Simulation summary

compound  space group  system  functional  remark  result  experiment
CHfZr  No. 31  -  PBEsol  -  DOS near EF (about ±0.2 eV) 0.671 states/eV per atom; Voigt–Reuss–Hill shear modulus 91.11 GPa; Hill-averaged Young's modulus 232.7 GPa; direction-averaged ωp 3.969 eV; directionally averaged resistivity–mean free path product 12.87 10⁻¹⁶ Ω m²; Poisson's ratio (Hill) 0.277  -
S4SeTeY4  No. 12  -  PBEsol  -  E_f -1.98 eV per atom  -
β-diniobium nitride  -  -  PBEsol  -  ρ 8.384 g cm⁻³; mean nearest-neighbour distance 2.146 angstrom; cell parameter a 5.263 angstrom; lattice parameter c 4.950 angstrom; ⟨d⟩ from the Nb site to its 3 NNs 2.148 angstrom  a = 5.267, c = 4.987 Å; Nb2N (phase not stated): density = 8.08 g/cm³
Hg3Pt2Sr  No. 191  [0001], [11-20] shear strain component = +1.12%  r²SCAN  without LO-TO splitting  top zone-centre optical mode 168 cm^-1  -
AgAl4Ni  No. 123  -  r²SCAN  -  calculated band gap Eg 0.00 eV  -
Ag2KPS4  No. 121  -  CAM-B3LYP+SOC  -  calculated lowest direct bandgap 6.139 eV  -
InNbTiZn  No. 99  -  PBEsol  -  intrinsic resistivity at 300 K 17.5 uOhm cm  -
Au2Ti  No. 139  (100) plane strained biaxially by +2.4%  MACE-MPA-0 (machine-learned potential)  -  E_strain 10.56 meV atom⁻¹; mean in-plane stress σ∥ (positive = tensile) 3.702 GPa  -
Ni4RhTa  No. 216  (001) plane strained biaxially by -1.5%  BLYP  -  average volume per atom 12.6 A^3/atom  -
CGe6Sn  No. 6  -  r²SCAN  -  E_f 0.34 eV per atom  -
NbVW2  No. 225  -  r²SCAN  -  ρ 13.55 g cm⁻³; mean nearest-neighbour distance 2.730 angstrom; cell parameter a 6.306 angstrom; ⟨d⟩ from the W site to its 8 NNs 2.730 angstrom  -
AgY4Zn  No. 123  -  rSCAN  -  DOS near EF (about ±0.2 eV) 1.304 states/eV per atom  -
BaCd3Te4  No. 65  -  PET-MAD-S 1.6 (machine-learned potential)  -  average volume per atom 31.9 A^3/atom  -
AlV5  No. 65  -  r²SCAN  -  average volume per atom 13.6 A^3/atom  -
Ge2SSe2Sn2Te  No. 25  -  PET-MAD-S 1.6 (machine-learned potential)  -  E_f -0.22 eV per atom  -
SnSi3  Pmmn  on the lattice of GeSi3  GFN1-xTB (tight binding)  without LO-TO splitting  top zone-centre optical mode 548 cm^-1  -
Lu3S2Sb2Y  No. 8  -  SevenNet-0 (machine-learned potential)  -  bulk modulus B 76 GPa  -
MoRh2Zn  No. 139  -  PBEsol  -  DOS near EF (about ±0.2 eV) 0.684 states/eV per atom; mean magnitude of the group velocity on the Fermi surface 3.263 10⁵ m/s; Voigt–Reuss–Hill shear modulus 85.43 GPa; Hill-averaged Young's modulus 230.3 GPa; elastic stiffness constant C11 303.7 GPa; elastic stiffness constant C12 231.1 GPa  -
MgCdZn2Te4  I-42m  -  HSE06  -  calculated lowest direct bandgap 2.177 eV  -
Cr7Ge  No. 200  -  HSE06  -  E_f 0.97 eV per atom  -
RbKLiAs  P21/m  -  MACE-MPA-0 (machine-learned potential)  -  average volume per atom 32.7 A^3/atom  -
Sc3In2GaN6  Amm2  -  WC  -  calculated lowest direct bandgap 0.891 eV  -
Hf3Ti2In  Cmmm  -  PET-MAD-S 1.6 (machine-learned potential)  -  Voigt–Reuss–Hill shear modulus 46.45 GPa; Hill-averaged Young's modulus 120.5 GPa; Poisson's ratio (Hill) 0.297; longitudinal sound speed in the polycrystalline material 3.981 km/s; vt (polycrystal) 2.137 km/s; Debye temperature (elastic) 260.4 K  -
Mg2O7SrZr2  No. 44  -  AK13  -  calculated lowest direct bandgap 4.349 eV  -
CaGeRhSi2  No. 107  -  PBEsol  -  intrinsic resistivity at 300 K 35.8 uOhm cm  -
magnetite (ferrosoferric oxide)  No. 227  +1.5% uniaxial deformation along [001]  PBEsol  -  net magnetic moment μ 0.86 μ_B/atom  unstrained Fe3O4 (magnetite, Fd-3m): saturation moment per atom = 0.586 μB (0 K)
FeIrSi8  No. 65  -  r²SCAN  -  Debye temperature (elastic) 543.0 K  -
IrNaS2  No. 164  -  PBEsol  -  average volume per atom 17.8 A^3/atom  -
Al2As3In2N  No. 38  -  rSCAN  -  DOS near EF (about ±0.2 eV) 0.098 states/eV per atom  -
Li2Na2HfTe4  C222  -  r²SCAN  without LO-TO splitting  top zone-centre optical mode 462 cm^-1  -
CoO2SSi  No. 26  4 GPa  r²SCAN+rVV10  -  net magnetic moment μ 0.20 μ_B/atom  -
lead(II) selenide  No. 194  -  HSE12  -  calculated lowest direct bandgap 0.157 eV  PbSe (rocksalt, Fm-3m): smallest direct gap = 0.29 eV (300 K)